Calculated properties

r²SCAN run on Cd3Mg3Se5Te (space group P3m1) finished: density = 4.496 g/cm³, mean distance to the nearest neighbour = 2.620 Å, lattice constant a = 4.338 Å, lattice constant c = 21.14 Å, mean distance from the Mg site to its 4 nearest neighbours = 2.633 Å
SevenNet-l3i5 (machine-learned potential) run on tetragonal YNi2Cu4 (space group I4/mmm) finished: bulk modulus = 122 GPa
rVV10 run on rhombohedral Bi2Te3 (space group R-3m), -2.4% uniaxial strain along [1-100] finished: energy relative to the unstrained cell = 2.898 meV/atom, uniaxial stress, positive in tension = -1.060 GPa
CHGNet 0.3.0 (machine-learned potential) run on SiGe (space group P-6m2) finished: energy relative to the zinc blende structure = 2.06 meV/atom
GGA-PBEsol run on Cs3Ag2Br (space group P4/mmm), on the lattice of Cs3Ag2I (remark: without LO-TO splitting) finished: top optical phonon = 74 cm⁻¹
DD-r2SCANH run on trirutile zinc tantalate, +3% [001] uniaxial strain, lateral dimensions fixed finished: calculated band gap = 4.9 eV [observed: unstrained ZnTa2O6 (Pbcn): band gap 4.36 eV]
PET-OMAD-S (machine-learned potential) run on rhombohedral YAuSTe (space group R-3m) finished: elastic constant C44 = 17.63 GPa, Poisson's ratio (Hill average) = 0.415, longitudinal speed of sound in a polycrystal = 3.309 km/s, transverse speed of sound in a polycrystal = 1.264 km/s, elastic Debye temperature = 146.8 K
GGA-PBEsol run on trigonal YScCu2O4 (space group P-3m1) finished: bulk modulus = 136 GPa
HSE run on NbMoB2 (space group Amm2) finished: volume = 11 Å³ per atom
r2SCAN+rVV10 run on trigonal SnCdTe2 (space group P3m1) (remark: without LO-TO splitting) finished: top optical phonon = 175 cm⁻¹
GGA-PBEsol run on orthorhombic HfTi3N4 (space group Pmmm) (remark: without LO-TO splitting) finished: top optical phonon = 613 cm⁻¹
HSE run on RbLiZnF6 (space group P312), +1.5% uniaxial strain along [0001] finished: volume = 16 Å³ per atom
GGA-PBEsol run on rhombohedral RbCrS2 (space group R3m), (10-10)-plane biaxial strain: +2%, cell clamped out of plane (remark: without LO-TO splitting) finished: top optical phonon = 306 cm⁻¹
PET-OMat-S (machine-learned potential) run on monoclinic SrLaZn2Si2 (space group C2/m) finished: highest zone-centre vibration of the computed cell = 305.2 cm⁻¹
r²SCAN run on cubic Sn7C (space group P-43m), +1.5% shear, axes [001] and [110] finished: mean distance to the nearest neighbour = 2.504 Å, shortest distance from Sn to its first shell of neighbours = 2.309 Å, longest distance from Sn to its first shell of neighbours = 2.834 Å
HSE12s run on orthorhombic Mg4Al (space group Immm) finished: density of states within about 0.2 eV of the Fermi level = 0.344 states/eV per atom
AM05 run on trigonal KIrS2 (space group P-3m1) finished: calculated band gap = 1.2 eV
r2SCAN+D3(BJ) run on monoclinic Cu2ScAlCl8 (space group C2) finished: static permittivity = 5
r2SCAN+rVV10+SOC run on trigonal SrLaAu2P2 (space group P-3m1) finished: calculated band gap = 0.0 eV
TASK run on orthorhombic mercurous iodide (space group Cmme) finished: density of states within about 0.2 eV of the Fermi level = 0.775 states/eV per atom, mean Fermi velocity = 3.258 10⁵ m/s
vdW-DF-C09 run on rhombohedral HgGaSe2 (space group R-3m) finished: lowest optical phonon at the zone centre (negative if imaginary) = 89.23 cm⁻¹
GGA-PBEsol run on Co2AlSi2 (space group P-3m1), +0.75% biaxial strain in the (10-10) plane finished: lowest optical phonon at the zone centre (negative if imaginary) = 208.8 cm⁻¹
r²SCAN run on orthorhombic Ru2CuAl3 (space group Cmmm) finished: density of states within about 0.2 eV of the Fermi level = 0.299 states/eV per atom, Drude plasma energy (mean over directions) = 4.471 eV, resistivity times mean free path, ρλ (mean over directions) = 16.18 10⁻¹⁶ Ω m²
HSE06+D3(BJ) run on monoclinic SnPtS2Se2 (space group C2/m), +1.6% [001] uniaxial strain, lateral dimensions fixed (remark: without LO-TO splitting) finished: top optical phonon = 335 cm⁻¹
mTASK run on cubic NaBaHgSb (space group F-43m) finished: calculated smallest direct gap = 1.921 eV
r2SCAN+D3(BJ) run on orthorhombic Ca3MgO4 (space group Cmmm), uniaxially strained by +0.8% along [001] finished: static permittivity = 17 [observed: Ca3MgO4 (alloy, Fm-3m): static permittivity 10 (film, 15 nm, capacitance-voltage)]
PET-OMat-S (machine-learned potential) run on orthorhombic HfNbC (space group Pmn21) finished: volume = 15 Å³ per atom
DSH run on rutile tin dioxide, uniaxially strained by +2.4% along [100] finished: calculated smallest direct gap = 4.055 eV [observed: unstrained SnO2 (P42/mnm): band gap 3.62 eV (300 K)]
GGA-PBEsol run on Al4NP2As (space group P-4m2) finished: shear modulus (Hill average) = 48.82 GPa, Young's modulus (Hill average) = 125.5 GPa, elastic constant C11 = 178.9 GPa, elastic constant C12 = 55.65 GPa, elastic constant C13 = 75.38 GPa
HSE run on rhombohedral Ti3C (space group R-3c), using the Ti3O cell parameters (remark: without LO-TO splitting) finished: top optical phonon = 682 cm⁻¹
optB88-vdW run on rhombohedral Sc2SbAs (space group R-3m) finished: density of states within about 0.2 eV of the Fermi level = 0.181 states/eV per atom, mean Fermi velocity = 6.216 10⁵ m/s
HSE run on hexagonal Zr3Pt2NiGa3 (space group P-62m) finished: calculated band gap = 0.0 eV